Computed values

Task: estimate the DFT (r2SCAN) result for the (1 1 0) face of Pb4 Se3 Te1 (P4/mmm) (12.4 Å film).
Answer: electron affinity 3.46 eV

Experiment gives WIr (Pmma) a volume of 14.78 Å³/atom (diffraction).
Q: What does DFT (r2SCAN) give for WIr (P4/mmm)?
A: The volume is 14.9 Å³ per atom.

Q: What does DFT (r2SCAN) give for Ca substituting for Nb in NbIr (P4/mmm) (1 in 16)?
A: The density of states within about 0.4 eV of the Fermi level is 0.803 states/eV per atom.

Q: What does hybrid DFT (HSE06) give for the Hg_Tl defect (site 1 of 2) in Cs1 I4 Rb1 Tl2 (P2/m) (1 in 8)?
A: The lattice constant a is 9.031 Å, the lattice constant b is 5.188 Å, the lattice constant c is 8.988 Å, the mean distance from the doped site to its 6 nearest neighbours is 3.493 Å and the change in volume per atom is -1.037 %.

Task: estimate the DFT (PBEsol) result for the As_Se defect (next to 1 Mg and 3 Zn) in Cd2 Mg3 Se6 Zn1 (P3m1) (1 in 24) (remark: doubtful: the cell isn't fully relaxed).
Answer: net spin moment of the cell 0.777 μB and largest spin moment on one atom 0.234 μB

Q: What does EAM (force field) give for Al4 Co1 Cu2 (R3̄m) (remark: doubtful: it relaxed to a cell whose proportions differ from the given one's by over 8%)?
A: The lowest optical phonon at the zone centre (negative if imaginary) is 49.70 cm⁻¹.

Task: estimate the mBEEF result for the Heᵢ⁰ defect in Cu1 Lu1 O2 (P6₃/mmc) (32-atom cell, from the pure elements) (remark: doubtful: it includes the strain energy of another functional's geometry).
Answer: defect formation energy 0.77 eV

Q: What does DFT (PBEsol) give for Ni1 Ti2 W1 (P4/mmm)?
A: The elastic Debye temperature is 348.0 K.

Q: What does HSE03 give for the (010) surface of GaAlAsSb (Cm) (10.6 Å film)?
A: The calculated band gap is 0.00 eV.

Task: estimate the r2SCAN+rVV10 result for the (112̄0) face of Cd1 Cl6 Cr1 Tl1 (P312) (9.7 Å film).
Answer: electron affinity 5.47 eV

Q: What does vdW-DF-C09 give for the (001) surface of SrMg2Pt (Cmcm) (4.1 Å film)?
A: The density of states within about 0.2 eV of the Fermi level is 0.423 states/eV per atom.

Q: What does DFT (r2SCAN) give for a neutral Zn-on-Pt antisite in Pt2CuZn (I4/mmm) (32-atom cell)?
A: The density of states within about 0.4 eV of the Fermi level is 0.338 states/eV per atom.

Task: estimate the DFT (PBEsol) result for the (100) surface of SrRhZn (P4/nmm) (11.2 Å film).
Answer: surface energy 0.95 J/m²

Task: estimate the DFT (PBEsol) result for the Cu_Ge defect in Fe13 Ge3 (Pm3̄m) (1 in 6).
Answer: substitution energy 1.35 eV

Task: estimate the OFR2 result for Mo substituting for Cu (site 1 of 2) in Cu3SbSe4 (I-42m) (16.7% Mo).
Answer: density of states within about 0.4 eV of the Fermi level 0.299 states/eV per atom, spin polarisation near the Fermi level 21.96 %, net spin moment of the cell 0.946 μB and largest spin moment on one atom 0.807 μB

Q: What does DFT (LDA) give for the (0 0 1) face of Cu1 Sb1 Ti1 (I4/mmm) (6.7 Å film)?
A: The calculated band gap is 0.00 eV.